Computed values

Crystal, Space group, Case, Method, Remark, Result, expt.
BaAg2SnTe4, I222, -, r2SCAN meta-GGA, -, mass density 5.846 g cm⁻³; nearest-neighbor distance averaged over all atoms 2.836 Å; a-axis lattice constant 7.595 Å; unit cell dimension b 8.241 Å; length of lattice vector c 8.915 Å; average Te-site bond length (2 nearest neighbors) 2.738 Å, -
WIr, P4/mmm, -, DFT-LDA, -, N(E) within ~0.2 eV of EF 0.449 states/eV per atom; Fermi-surface average of vF 7.739 10⁵ m/s, -
CsRbAuF6, Cm, +3% equibiaxial strain in (010), r2SCAN meta-GGA, -, cell volume per atom 18.8 Å3/atom, -
MgSiAsP, I212121, -, r2SCAN meta-GGA, -, electron band mass 0.35 m0, -
SrAgI2Br, C2, -, DFT (PBEsol), without LO-TO splitting, ω_max(Γ) 150 1/cm, -
Ag9Au, P4/mmm, -, EAM (force field), -, B0 107 GPa, -
Cd2AsI, I-42d, -, PBEsol+D3, doubtful, mh* (harmonic average over directions) 0.199 m0, -
ZrVI6, P-31m, -, DFT-LDA, not the ground state, largest local spin magnetic moment μ_spin 2.025 μ_B; isotropic shear modulus μ (Hill approximation) 9.12 GPa; E_Hill 22.76 GPa; elastic modulus C11 24.83 GPa; elastic modulus C12 7.15 GPa; elastic modulus C13 6.50 GPa, -
H4SnNI3, R3, -, GAM, doubtful, average high-frequency dielectric constant 4.011; directionally averaged long-wavelength refractive index 2.003, -
AgAlSiSe4, I-4, -, DFT-LDA, doubtful, mh* (harmonic average over directions) 1.181 m0, -
CaCd2ZnS4, R3m, -, HSE06 hybrid DFT, -, E_form -1.09 eV per atom, -
MgCd2Hg2Se5, I-4m2, -, HSE06 hybrid DFT, -, E_form -0.71 eV per atom, -
Ba3LaO4, C2/m, -, r2SCAN meta-GGA, -, lowest q = 0 optical phonon frequency ν_opt (minus sign if imaginary) 76.59 1/cm, -
CV2, P-3m1, +2.4% axial strain along [11-20] at fixed cross-section, DFT-LDA, without LO-TO splitting, ω_max(Γ) 714 1/cm, -
scheelite-type ZrSiO4, -, -, r2SCAN meta-GGA, without LO-TO splitting, ω_max(Γ) 890 1/cm, "highest zone-centre phonon 887 cm⁻¹ (298 K, Raman)"
Al4GeO8, C2/m, -, DFT (PBEsol), -, cell volume per atom 10.0 Å3/atom, -
CaScAs, P4/nmm, -, DFT-LDA, -, cell volume per atom 21.9 Å3/atom, -
Hf2GeN, P63/mmc, -, HSE06 hybrid DFT, -, N(E) within ~0.2 eV of EF 0.295 states/eV per atom, -
Li2Nb2Se3S, P3m1, -, MS-PBEl, -, cell volume per atom 17.7 Å3/atom, -
Ba4Tl3InAs4, Cm, -, HSE06 hybrid DFT, doubtful: it includes the strain energy of another functional's geometry, E_form -0.84 eV per atom, -
MgCd3S2Te2, Fmm2, -, HSE06 hybrid DFT, -, computed Eg 1.70 eV, -
ZrAgIn2, P4/mmm, -, r2SCAN meta-GGA, -, a-axis lattice constant 4.429 Å; length of lattice vector c 4.234 Å; mass density 8.570 g cm⁻³; nearest-neighbor distance averaged over all atoms 3.064 Å, -
Ca2Cu4SeO3, Cm, -, HSE06 hybrid DFT, -, cell volume per atom 14.3 Å3/atom, -
Ta3VMo2, P4/mmm, -, r2SCAN meta-GGA, -, mass density 13.30 g cm⁻³; nearest-neighbor distance averaged over all atoms 2.764 Å; a-axis lattice constant 3.201 Å; length of lattice vector c 9.574 Å; average V-site bond length (8 nearest neighbors) 2.762 Å, -